Na5ReO6 (C2/m): calculated and measured properties

### Volume
| source | value | notes |
|---|---|---|
| PBEsol | 12.01 Å³/atom | calculated |
| SevenNet-0 (machine-learned potential) | 12.48 Å³/atom | calculated |
| r²SCAN | 11.83 Å³/atom | calculated |
| r2SCANh | 11.75 Å³/atom | calculated |
| the RPA on the volume (on PBEsol's orbitals) | 11.91 Å³/atom | calculated |
| expt. | 10.83 Å³/atom | diffraction |